Simulation summary

HSE06 fit to orders, Monte Carlo run on brownmillerite Ca₂FeAlO₅ (remark: classical, and 520 K with the quantum factor) finished: Néel temperature by the fit to orders in HSE06 = 371 K [measured: Néel temperature 333 K]
HSE06 fit to orders, Monte Carlo run on Ba₂CuTeO₆ (I4/mmm, tetragonal), transition: Néel finished: Néel temperature by the fit to orders in HSE06 = 34 K
HSE06 fit to orders, Monte Carlo run on quadruple perovskite NdCu₃Fe₄O₁₂, couplings: orders-hse06, transition: Néel, kelvin: 300 finished: Néel temperature by the fit to orders in HSE06 = 459 K
HSE06 fit to orders, Monte Carlo run on Ti2V4O9 (P-3c1), transition: Néel finished: Néel temperature by the fit to orders in HSE06 = 355 K
HSE06 fit to orders, Monte Carlo run on SrBiFeTiO₆ (Pc, monoclinic), transition: Néel finished: Néel temperature by the fit to orders in HSE06 = 285 K
HSE06 fit to orders, Monte Carlo run on BaCoO2 (P3121), transition: Néel finished: Néel temperature by the fit to orders in HSE06 = 184 K [measured: Néel temperature 335 K (by magnetic susceptibility, on a powder)]